Computed values

Cr4V3(11-20) (R3m, rhombohedral), 4.0 Å thin film; HSE06 hybrid DFT (remark: doubtful: it includes the strain energy of another functional's geometry); E_surf: 3.32 J/m²
TlPbRbBr6 (P312, trigonal); mBEEF; calculated bandgap: 1.64 eV
ZnLaPO(100) (P4/nmm, tetragonal), 12.0 Å thin film; N12-SX; calculated smallest direct gap: 1.950 eV [expt.: bulk ZnLaPO (P4/nmm): band gap = 1.5 eV (approximate)]
Ni4SrO8 (R-3m, rhombohedral), Mg_Ni defect (site 1 of 2), doped with 25% magnesium; AM05; average DOS within approximately ±0.4 eV of the Fermi level: 0.090 states/eV per atom; total spin magnetic moment of the cell: 0.000 μ_B; maximum local spin moment: 0.000 μ_B
Ba4Au5Ge3 (Cm), neutral Ba vacancy (next to 6 Au, 1 Ba and 6 Ge), 36-atom cell, from the pure elements; TM (remark: doubtful: it includes the strain energy of another functional's geometry); ΔEf: 3.26 eV
Np2SO (P4/mmm, tetragonal); LDA+U; mean atomic volume: 18.5 A^3/atom
Y8GeP3Se4 (R-3m, rhombohedral); r2SCAN meta-GGA; a-axis length: 8.107 Å; unit cell dimension c: 20.10 Å
Zn6Au3AgRh2 (I4mm, tetragonal); r2SCAN meta-GGA; incompressibility: 140 GPa
Fe2Lu (P63/mmc, hexagonal); HSE12s; average DOS within approximately ±0.4 eV of the Fermi level: 0.756 states/eV per atom; spin polarization around the Fermi energy: -65.95 %; maximum local spin moment: 2.953 μ_B [expt.: Fe2Lu (C15 cubic Laves, Fd-3m): ordered moment = 1.7 μB (for Fe, neutron diffraction)]
Ni4PtFeMn4 (P4/m, tetragonal); DFT (PBEsol) (remark: without LO-TO splitting); top zone-centre optical mode: 288 cm^-1
YScSn (P4/nmm), (101) surface, 7.7 Å film; r2SCAN meta-GGA; average DOS within approximately ±0.2 eV of the Fermi level: 1.440 states/eV per atom
Pd5NbMg4(101) (P4/mmm, tetragonal), 8.7 Å thin film; HSEsol; average DOS within approximately ±0.2 eV of the Fermi level: 0.397 states/eV per atom
Zn2CuRh3, (010)-oriented slab, ~13 Å thick ({110} of the parent cubic lattice); AM05 (remark: doubtful); work function Φ: 4.71 eV
Zn4Ag3Pt(110) (P4/mmm, tetragonal), 4.1 Å thin film; DFT (PBEsol) (remark: doubtful); average DOS within approximately ±0.2 eV of the Fermi level: 0.390 states/eV per atom
GaRh2La2 (Cmce, orthorhombic); SevenNet-l3i5 (machine-learned potential) (remark: doubtful: it relaxed to a cell whose proportions differ from the given one's by over 8%); incompressibility: 87 GPa
SnAu2Mg4 (R-3m, rhombohedral), neutral V_Sn defect, supercell size: 28 atoms, reference: pure elements; DFT (PBEsol); ΔEf: 0.36 eV
AuAsO4 (I-4), neutral O interstitial, 48-atom cell; HSE06 hybrid DFT; calculated widest gap in the density of states around EF: 3.144 eV; calculated energy separation between the highest filled and lowest empty states: 3.144 eV
Hf3TaSe8 (P2/m), sheet, 1 layer; HSE06+D3(BJ) (remark: doubtful: it includes the strain energy of another functional's geometry); E_f: -1.17 eV atom⁻¹
Al2CuO4 (Fd-3m, cubic), Be_Cu defect, 1 of 4 replaced; MACE-MPA-0 (machine-learned potential); ΔE_sub: -4.24 eV
Fe2O3 (R-3c, rhombohedral), Ge_O defect, 1 of 24 replaced; DFT (PBEsol) (remark: doubtful); ΔE_sub: 6.03 eV
YAcSr2O4I2 (Amm2, orthorhombic); r2SCAN meta-GGA; effective mass of electrons: 0.58 m0
Fe7Ni2 (P-3m1); DFT (PBEsol); elastic stiffness coefficient c13: 109.0 GPa; elastic stiffness coefficient c33: 383.5 GPa; elastic stiffness coefficient c44: 67.90 GPa; maximum local spin moment: 2.673 μ_B; Voigt-Reuss-Hill Poisson ratio ν_VRH: 0.323; longitudinal wave speed cL in a polycrystal: 6.038 km/s
AlIrV6 (Pm-3, cubic), Ru_Ir defect, 1 of 4 replaced; DFT (PBEsol); average DOS within approximately ±0.4 eV of the Fermi level: 0.938 states/eV per atom
Mn2SnS6 (C2/m); DFT-LDA (remark: doubtful: it includes the strain energy of another functional's geometry); E_f: -0.51 eV atom⁻¹